Calculated properties

Within SevenNet-0 (machine-learned potential), Al5As3N2 (R3m, rhombohedral) (same cell size and shape as Ga5N2As3) is found to have a lowest optical phonon at the zone centre (negative if imaginary) of 59.13 cm⁻¹.

Al2As2InP (Imm2, orthorhombic) (under 4 GPa pressure) was studied in r²SCAN, where its volume equals 22.6 Å³ per atom.

CoIrNbRu (Pmmm, orthorhombic) (under 1.5 GPa pressure) was studied in HISS, where its lowest optical phonon at the zone centre (negative if imaginary) equals 162.8 cm⁻¹.

Within r²SCAN, CsNaP2Zn2 (P4mm, tetragonal) is found to have a volume of 24.5 Å³ per atom.

In the lab, unstrained SrO2 (I4/mmm) shows a volume of 13.76 Å³/atom (diffraction). SrO2 (strontium dioxide) (Immm, orthorhombic) (+1% uniaxial deformation along [100]) was studied in HSE, where its volume equals 15.4 Å³ per atom.

F5InZn (C2/c, monoclinic) was studied in PET-MAD-S 1.6 (machine-learned potential), where its formation energy equals -2.70 eV per atom.

C3Nb3Zr (R3m, rhombohedral) was studied in GGA-PBEsol, where its formation energy equals -0.60 eV per atom.

CrLi2S4Ti (P2/m, monoclinic) was studied in GGA-PBEsol, where its bulk modulus equals 66 GPa.

MnRu (R-3m, rhombohedral) (same cell size and shape as NiMn) was studied in HSE, where its density of states within about 0.2 eV of the Fermi level equals 1.025 states/eV per atom and its mean Fermi velocity equals 4.415 10⁵ m/s.

Within PBEsol+D3(BJ), AuKPRb (P21/m, monoclinic) is found to have a mean electron effective mass of 0.23 electron masses.

Within PET-MAD-S 1.6 (machine-learned potential), SiZn2 (Fm-3m, cubic) (-1% (001) biaxial strain) (remark: without LO-TO splitting) is found to have a highest zone-center phonon frequency of 218 cm⁻¹.

KO4Rb2Tc (I-4, tetragonal) (under 10 GPa pressure) was studied in GGA-PBEsol, where its volume equals 16.0 Å³ per atom.

Zr4Au3In (P4/mmm) was studied in SevenNet-0 (machine-learned potential), where its elastic constant C44 equals 35.81 GPa, its Poisson's ratio (Hill average) equals 0.448, its longitudinal speed of sound in a polycrystal equals 3.516 km/s, its transverse speed of sound in a polycrystal equals 1.075 km/s and its elastic Debye temperature equals 132.7 K.

ordered InP0.5As0.5 (I-42d, tetragonal) was studied in AK13 (remark: doubtful), where its mean electronic relative permittivity equals 9.352 and its long-wavelength refractive index (mean over directions) equals 3.058.

Within LDA, KLi2RbSe2 (P4mm, tetragonal) (-1.5% (110) biaxial strain) (remark: without LO-TO splitting) is found to have a highest zone-center phonon frequency of 381 cm⁻¹.

yavapaiite-type BaGeO8P2 was studied in HSE, where its mean distance from the Ba site to its 6 nearest neighbours equals 2.808 Å.

Within HSEsol, ReB2-type ruthenium diboride (P63/mmc, hexagonal) (remark: without LO-TO splitting) is found to have a highest zone-center phonon frequency of 750 cm⁻¹.

Within PET-OMat-S (machine-learned potential), NaS2Sc (P-3m1, trigonal) is found to have a shear modulus (Hill average) of 30.34 GPa, a Young's modulus (Hill average) of 75.93 GPa, an elastic constant C11 of 108.5 GPa, an elastic constant C12 of 34.11 GPa, an elastic constant C13 of 19.31 GPa and an elastic constant C33 of 98.06 GPa.

Co2LaRh (R-3m, rhombohedral) was studied in r²SCAN, where its density of states within about 0.2 eV of the Fermi level equals 0.750 states/eV per atom, its mean Fermi velocity equals 3.798 10⁵ m/s, its spin polarisation near the Fermi level equals -36.28 % and its largest spin moment on one atom equals 1.783 μB.

Measurements on ZnCN2 (I-42d) at ambient pressure find a = 8.805, c = 5.433 Å (293 K, diffraction). ZnCN2 (zinc carbodiimide) (I-42d, tetragonal) (under 2 GPa pressure) was studied in HSE, where its lattice constant a equals 8.768 Å, its lattice constant c equals 5.409 Å, its density equals 3.367 g/cm³, its mean distance to the nearest neighbour equals 1.407 Å, its shortest distance from Zn to its first shell of neighbours equals 1.977 Å and its longest distance from Zn to its first shell of neighbours equals 2.028 Å.

Within LDA, CuIn2Pd3 (P4/mmm, tetragonal) is found to have a density of states within about 0.2 eV of the Fermi level of 0.378 states/eV per atom.

PtRhRuW (Pmmm, orthorhombic) was studied in HSE, where its density of states within about 0.2 eV of the Fermi level equals 0.524 states/eV per atom and its mean Fermi velocity equals 5.262 10⁵ m/s.

Within HSE06+D3(BJ), H4SnP2F2 (C2/m) (-3% biaxial strain in the (001) plane) is found to have a lowest optical phonon at the zone centre (negative if imaginary) of 66.70 cm⁻¹.

Within GGA-PBEsol, O6SeTe (R-3, rhombohedral) (-1.2% uniaxial deformation along [0001]) is found to have an energy relative to the unstrained cell of 1.062 meV/atom and a uniaxial stress, positive in tension of -2.648 GPa.

Within LDA, BaSr2CaTe4 (P2/m) (remark: doubtful: it includes the strain energy of another functional's geometry) is found to have a formation energy of -1.70 eV per atom.

CdCl2F2Rb2 (I4/mmm, tetragonal) was studied in r²SCAN, where its static dielectric constant equals 6.2.

Within rVV10, VTe2 (vanadium(IV) telluride) (P-6m2, hexagonal) (+1% (0001) biaxial strain) is found to have a calculated band gap of 0.00 eV.

CaCuN (P42/mmc, tetragonal) was studied in GGA-PBEsol (remark: doubtful: the gap is so narrow that the bands may be inverted), where its mean electron effective mass equals 0.10 electron masses.

Within LDA, CdMgPd3Si (R3m, rhombohedral) (-1.6% uniaxial deformation along [1-100]) is found to have a density of states within about 0.2 eV of the Fermi level of 0.218 states/eV per atom.

Measurements on CaMg2Sb2 (P-3m1) find a volume of 28.51 Å³/atom (diffraction). CaMg2Sb2 (P-3m1) was studied in GGA-PBEsol, where its volume equals 27.9 Å³ per atom.

Within HSEsol, BiInNi (F-43m, cubic) is found to have a volume of 20.8 Å³ per atom.

In the lab, unstrained ZnWO4 (P2/c) shows a highest zone-centre phonon of 906 cm⁻¹ (Raman spectroscopy). ZnWO4 (P2/c) (+2% uniaxial strain along [010]) was studied in HSE (remark: without LO-TO splitting), where its highest zone-center phonon frequency equals 924 cm⁻¹.